First-principles data

Task: estimate the r2SCAN result for Al5Cr2V2 (Immm) (remark: doubtful).
Answer: electronic DOS in a window of about ±0.2 eV centered on the Fermi energy 0.474 states/eV per atom, spin polarisation in the vicinity of the Fermi level -15.76 % and largest atomic spin magnetic moment 3.213 μB

Q: What does r2SCAN+rVV10 give for NbHfSe2Te2 (C2/m) (under biaxial strain of +0.5% in the (100) plane)?
A: The lattice parameter a is 14.61 Å, the length of lattice vector b is 3.707 Å, the lattice parameter c is 6.488 Å, the ρ_calc is 7.143 g/cm³, the average distance from each atom to its closest neighbor is 2.698 Å and the distance from niobium to the closest atom in its first coordination shell is 2.635 Å.

Task: estimate the r2SCAN-L result for Ni3Co (I4/mmm).
Answer: electronic DOS in a window of about ±0.2 eV centered on the Fermi energy 1.204 states/eV per atom, average band velocity magnitude at E_F 2.677 10⁵ m/s, spin polarisation in the vicinity of the Fermi level -75.52 % and largest atomic spin magnetic moment 1.740 μB
Experimentally, Ni3Co (Fm-3m) has an ordered moment of 1.9 μB (for Co, neutron diffraction).

Task: estimate the r2SCAN result for manganese aluminum (Pm-3m) (uniaxially strained by -1.5% along [111]) (remark: doubtful).
Answer: mean atomic volume 14 Å^3/atom

Q: What does HSE06+D3(BJ) give for C4H10N2S4 (P21/c)?
A: The conduction-band effective mass is 1.23 mₑ.

Task: estimate the LDA (VWN) result for Cr3Si-type NiV3 (cell parameters taken from V3Ir) (remark: doubtful).
Answer: largest atomic spin magnetic moment 0.000 μB

Task: estimate the WC result for cubic scandium dodecaboride (pressure: 4.5 GPa).
Answer: mean atomic volume 8 Å^3/atom
In the lab, ScB12 (Fm-3m) at ambient pressure shows a volume of 7.80 Å³/atom (diffraction).

Q: What does HSE06 give for ordered In0.625Ga0.375As (C2/m)?
A: The mean atomic volume is 21 Å^3/atom.

Task: estimate the PBEsol result for BiNi6Ti (P4/mmm).
Answer: mean atomic volume 12 Å^3/atom

Task: estimate the HSE06 result for Co6MnMo (P-6m2).
Answer: magnetic moment per atom 2.1 μB/atom

Task: estimate the GFN1-xTB (tight binding) result for WSSe (R3m).
Answer: calculated min. direct gap 2.114 eV
Measurements on WSSe (alloy, P63/mmc) find an optical gap of 1.77 eV (1 layer, micro-photoluminescence peak).

Task: estimate the PBEsol result for SnIrCoMg (F-43m) (under biaxial strain of +3% in the (110) plane).
Answer: electronic DOS in a window of about ±0.2 eV centered on the Fermi energy 0.457 states/eV per atom, average band velocity magnitude at E_F 4.189 10⁵ m/s, spin polarisation in the vicinity of the Fermi level 37.14 %, largest atomic spin magnetic moment 0.425 μB, magnetocrystalline anisotropy energy (positive for an easy axis) 0.002 meV atom⁻¹ and K_u 0.025 MJ/m³